Computed values

| Formula | Space group | System | Theory | Remark | Result | experiment |
|---|---|---|---|---|---|---|
| trigonal AlSiS<sub>3</sub> | #162 | - | GGA-PBEsol | - | heat of formation -0.82 eV per atom | - |
| tetragonal TiAu<sub>4</sub> | #87 | - | SOGGA | doubtful: the average over energy may be far from the value at the Fermi level itself, and can even change the other way | density of states N(E) averaged over approximately E<sub>F</sub> ± 0.2 eV 0.689 states/eV per atom | - |
| Sc4Mo4B3C3 | P-1 | - | HSE06 | - | theoretical energy gap 0.00 eV | - |
| monoclinic Zr<sub>4</sub>Mo<sub>4</sub>SiGe<sub>3</sub> | #6 | - | GGA-PBEsol | - | heat of formation -0.69 eV per atom | - |
| wulfenite (lead molybdenum oxide) | #88 | - | GGA-PBEsol | - | V/N 14.6 Å³ per atom | volume 14.90 Å³/atom (diffraction) |
| monoclinic Ba<sub>2</sub>PtAs<sub>2</sub> | #12 | (010) slab, 4.3 Å thick | GGA-PBEsol | - | ionisation energy 2.69 eV | - |
| rhombohedral HfGe<sub>4</sub>SiN<sub>8</sub> | #160 | neutral missing nitrogen atom (VN) (next to 4 Ge), 28-atom cell, chemical potentials of the pure elements | GGA-PBEsol | - | formation energy 2.57 eV | - |
| monoclinic SnGe<sub>6</sub>Se<sub>3</sub>Te<sub>4</sub> | #8 | indium-on-tin substitution (InSn), 1 of 4 replaced | GGA-PBEsol | - | lattice parameter a 7.254 Å; b 4.084 Å; c-axis length 23.65 Å; doped-site bond distance d<sub>avg</sub>, averaged over the 6 nearest neighbours 3.030 Å; lattice volume change on a per-atom basis -0.460 % | - |